DFT results

Crystal  Symmetry  Case  measured  Theory  Remark  Result
tetragonal In$_{2}$SnS  I$\bar{4}$2d  -  -  DFT-PBEsol  -  volume 30.5 Å³ per atom
orthorhombic La$_{2}$Cu$_{2}$AlGa$_{5}$  Amm2  -1.2% uniaxial strain along [001]  -  DFT-r2SCAN  -  density of states within about 0.2 eV of the Fermi level 0.349 states/eV per atom; energy relative to the unstrained cell 0.875 meV/atom; uniaxial stress, positive in tension -1.160 GPa
orthorhombic MgPb$_{4}$Zn$_{2}$Te$_{7}$  Imm2  -  -  MACE-MPA-0 (machine-learned potential)  without LO-TO splitting  highest zone-center phonon 232 cm⁻¹
monoclinic CaPbP$_{2}$O$_{8}$  C2/c  -  -  MACE-MPA-0+D3(BJ) (machine-learned potential)  without LO-TO splitting  highest zone-center phonon 1099 cm⁻¹
tetragonal Zr$_{2}$Co$_{2}$Sn  P4/mbm  -  -  DFT-r2SCAN  -  density of states within about 0.2 eV of the Fermi level 0.744 states/eV per atom
rhombohedral As$_{8}$Te$_{3}$  R$\bar{3}$m  at 1 GPa  -  DFT (LDA)  doubtful: the k-mesh, or the interpolation on it, may be too coarse  density of states within about 0.4 eV of the Fermi level 0.190 states/eV per atom
Ca2Zn4AlSi3  C222  -  -  DFT-HSE06  -  volume 18.4 Å³ per atom
rhombohedral WPtNi$_{2}$Al$_{4}$  R3m  +2.25% uniaxial strain along [11-20], other dimensions held  -  EAM (force field)  -  energy relative to the unstrained cell 1.832 meV/atom; uniaxial stress, positive in tension 1.830 GPa
trigonal Ru$_{3}$MoN$_{2}$  P3m1  -  -  DFT-r2SCAN  -  density of states within about 0.2 eV of the Fermi level 0.732 states/eV per atom
orthorhombic iridium diboride  Pmmn  -  -  DFT-r2SCAN  -  density 12.36 g/cm³; mean distance to the nearest neighbour 1.924 Å; lattice constant a 3.154 Å; lattice constant b 4.531 Å; lattice constant c 4.022 Å; mean distance from the Ir site to its 8 nearest neighbours 2.208 Å
Re5Fe3  Cmmm  -  -  DFT-PBEsol  -  formation energy 0.05 eV per atom
rhombohedral Sc$_{4}$AuAg$_{2}$Cd  R$\bar{3}$m  -  -  PET-OMat-S (machine-learned potential)  -  volume 20.6 Å³ per atom
monoclinic germanium(IV) iodide  C2/c  -  GeI4 (Pa-3): volume 42.02 Å³/atom (diffraction)  HSE06+D3  -  volume 48.1 Å³ per atom
tetragonal Sr$_{2}$Ca$_{2}$Bi$_{2}$Se  I4/mmm  at 1 GPa  -  DFT-r2SCAN  -  onset of strong absorption (10 per μm) 1.639 eV; reflectance at 589 nm 36.58 %; refractive index at 589 nm 3.764; extinction coefficient at 589 nm 1.021; refractive index at 193 nm 0.959; extinction coefficient at 193 nm 1.525
trigonal Hg$_{6}$Se$_{5}$Te  P$\bar{3}$m1  on the lattice of Sn6Se5Te  -  DFT-r2SCAN  -  mean distance to the nearest neighbour 2.959 Å; mean distance from the Hg site to its 6 nearest neighbours 3.041 Å
monoclinic Ge$_{2}$ZrSnO$_{6}$  Pm  -  -  DFT-PBEsol  -  hole mass (harmonic mean over directions) 1.794 m_e